Calculated properties

PbSrP (P4/nmm); N12; density of states within about 0.2 eV of the Fermi level 0.259 states/eV per atom
NiFeHfSi2 (I-4m2), uniaxial [001] strain of -2.4%, laterally clamped; HSE06; density of states within about 0.2 eV of the Fermi level 0.290 states/eV per atom; energy relative to the unstrained cell 8.689 meV/atom; uniaxial stress, positive in tension -9.152 GPa
Ag3SeF2 (Immm); LDA; density of states within about 0.2 eV of the Fermi level 0.287 states/eV per atom
CuSr2O3 (Immm), -1% (010) biaxial strain; LDA; density of states within about 0.2 eV of the Fermi level 0.111 states/eV per atom; energy relative to the unstrained cell 2.030 meV/atom; mean in-plane stress, positive in tension -2.463 GPa
Hf4CN3 (P-3m1); HISS; density of states within about 0.2 eV of the Fermi level 0.174 states/eV per atom
In2Al3ZnCa3 (P-62m); HSEsol; density of states within about 0.2 eV of the Fermi level 0.310 states/eV per atom
FeY3Sb (Pm-3m); optB88-vdW; density of states within about 0.2 eV of the Fermi level 1.083 states/eV per atom; shear modulus (Hill average) 27.18 GPa; Young's modulus (Hill average) 70.85 GPa; Poisson's ratio (Hill average) 0.303; longitudinal speed of sound in a polycrystal 4.135 km/s; transverse speed of sound in a polycrystal 2.197 km/s
Sn2S3Te (P3m1); rVV10; density of states within about 0.2 eV of the Fermi level 0.283 states/eV per atom
InTiHf3 (Imm2), +1% [100] uniaxial strain; HSE06; density of states within about 0.2 eV of the Fermi level 0.595 states/eV per atom; energy relative to the unstrained cell 0.655 meV/atom; uniaxial stress, positive in tension 0.977 GPa
Cu3PS4 (P-43m); LDA+SOC; density of states within about 0.2 eV of the Fermi level 0.132 states/eV per atom
W2B (I4/mcm); optB88-vdW; density of states within about 0.2 eV of the Fermi level 0.585 states/eV per atom
LiGeP2 (I-42d); HSE06; density of states within about 0.2 eV of the Fermi level 0.558 states/eV per atom
TiWSi3C5 (P3m1); LDA; density of states within about 0.2 eV of the Fermi level 0.339 states/eV per atom
Heusler NbCo2Al (Fm-3m), +1.5% shear strain between [001] and [110]; PBEsol; density of states within about 0.2 eV of the Fermi level 0.355 states/eV per atom; mean Fermi velocity 3.078 10⁵ m/s; spin polarisation near the Fermi level 51.35 %; largest spin moment on one atom 1.014 μB; energy relative to the unstrained cell 1.112 meV/atom; shear stress 1.848 GPa [experimental value: unstrained NbCo2Al (Fm-3m): ordered moment 0.67 μB (for Co)]
NiCuH3 (Pm-3m); r2SCAN+rVV10; density of states within about 0.2 eV of the Fermi level 0.144 states/eV per atom
Y3AsTe2 (P-3m1), +1.5% biaxial strain in the (0001) plane; TM; density of states within about 0.2 eV of the Fermi level 0.447 states/eV per atom; energy relative to the unstrained cell 3.487 meV/atom; mean in-plane stress, positive in tension 1.350 GPa
Zr2Cu2GeSiAs2 (P-4m2); WC; density of states within about 0.2 eV of the Fermi level 0.176 states/eV per atom
ordered Ti0.2Zr0.8 (I4/m); HSE06; density of states within about 0.2 eV of the Fermi level 0.998 states/eV per atom; shear modulus (Hill average) 40.90 GPa; Young's modulus (Hill average) 107.2 GPa; elastic constant C11 139.2 GPa; elastic constant C12 60.84 GPa; elastic constant C13 82.02 GPa
GaCo4Ti (F-43m), constrained to the LuCo4Ga lattice; LDA; density of states within about 0.2 eV of the Fermi level 1.421 states/eV per atom; spin polarisation near the Fermi level -36.77 %; largest spin moment on one atom 0.416 μB
Sn3NiCa (I4mm); MS-B86bl; density of states within about 0.2 eV of the Fermi level 0.323 states/eV per atom
RuV5Si2 (P-4m2); PBEsol; density of states within about 0.2 eV of the Fermi level 0.504 states/eV per atom; shear modulus (Hill average) 138.0 GPa; Young's modulus (Hill average) 345.2 GPa; elastic constant C11 416.4 GPa; elastic constant C12 140.9 GPa; elastic constant C13 124.3 GPa
L12 Pt3Fe (Pm-3m); LDA (remark: not the ground state); density of states within about 0.2 eV of the Fermi level 1.282 states/eV per atom; mean Fermi velocity 3.017 10⁵ m/s; spin polarisation near the Fermi level -41.77 %; largest spin moment on one atom 3.125 μB [experimental value: ordered moment 3.3 μB (Cu3Au type, for Fe, 0 K, saturation moment)]
InAu2AgSb2 (P-4m2); PBEsol; density of states within about 0.2 eV of the Fermi level 0.338 states/eV per atom; Drude plasma energy (mean over directions) 4.641 eV; Drude plasma energy (in the basal plane) 4.543 eV; Drude plasma energy (along c) 4.831 eV; resistivity times mean free path, ρλ (mean over directions) 17.53 10⁻¹⁶ Ω m²; resistivity times mean free path, ρλ (in the basal plane) 17.66 10⁻¹⁶ Ω m²
Cu4LiRh (F-43m); HSE06; density of states within about 0.2 eV of the Fermi level 0.266 states/eV per atom; shear modulus (Hill average) 51.98 GPa; Young's modulus (Hill average) 135.4 GPa; elastic constant C11 167.1 GPa; elastic constant C12 87.60 GPa; elastic constant C44 62.19 GPa
La2Rh6BC (Fm-3m); HISS; density of states within about 0.2 eV of the Fermi level 0.263 states/eV per atom
Ni4PdCo (Cmmm); r2SCAN; density of states within about 0.2 eV of the Fermi level 1.052 states/eV per atom; spin polarisation near the Fermi level -71.45 %; largest spin moment on one atom 2.104 μB
AlCr2B (P63/mmc); optB86b-vdW; density of states within about 0.2 eV of the Fermi level 0.883 states/eV per atom
ScLa4 (R-3m), pressure: 2 GPa; HSE03; density of states within about 0.2 eV of the Fermi level 1.234 states/eV per atom
Pd2ScCd2 (C2/m); PBEsol; density of states within about 0.2 eV of the Fermi level 0.463 states/eV per atom
IrLaSb2 (P4/nmm); BEEF-vdW; density of states within about 0.2 eV of the Fermi level 0.658 states/eV per atom
BaCu2 (Fd-3m); r2SCAN+rVV10; density of states within about 0.2 eV of the Fermi level 0.340 states/eV per atom
NiRh2Ta (P4/mmm); r2SCAN-L; density of states within about 0.2 eV of the Fermi level 0.874 states/eV per atom; mean Fermi velocity 2.629 10⁵ m/s